the RPA on formation and cohesion (on r2SCAN's orbitals) run on Nb₂Hf₂C₃ (R3̄m, No. 166) finished: ACFDT-RPA formation energy = -0.85 eV/atom, cohesive energy in the random-phase approximation = 7.69 eV/atom
the RPA on formation and cohesion (on r2SCAN's orbitals) run on ScCa₂O₃ (Immm, No. 71) finished: ACFDT-RPA formation energy = -3.07 eV/atom, cohesive energy in the random-phase approximation = 5.47 eV/atom
the RPA on formation and cohesion (on r2SCAN's orbitals) run on eta-Sn₄Au (Ccce, No. 68) (remark: from white Sn) finished: ACFDT-RPA formation energy = -0.07 eV/atom [expt.: Sn4Au (Aea2): formation enthalpy -39.5 kJ/mol (by solution calorimetry)]
the RPA on formation and cohesion (on r2SCAN's orbitals) run on Zr8C3N2 (C2/m) (remark: from hcp Zr) finished: ACFDT-RPA formation energy = -1.11 eV/atom
the RPA on formation and cohesion (on r2SCAN's orbitals) run on Ga₂Pt₃Ca (P6/mmm, No. 191) finished: ACFDT-RPA formation energy = -0.89 eV/atom, cohesive energy in the random-phase approximation = 4.84 eV/atom
the RPA on formation and cohesion (on r2SCAN's orbitals) run on BiAg₃Te₄ (I4̄2m, No. 121) finished: ACFDT-RPA formation energy = 0.05 eV/atom, cohesive energy in the random-phase approximation = 2.41 eV/atom
the RPA on formation and cohesion (on r2SCAN's orbitals) run on VZrN (P4/nmm, No. 129) (remark: from hcp Zr) finished: ACFDT-RPA formation energy = -1.28 eV/atom
the RPA on formation and cohesion (on r2SCAN's orbitals) run on InAu₅ (R32, No. 155) (remark: from fcc In) finished: ACFDT-RPA formation energy = -0.11 eV/atom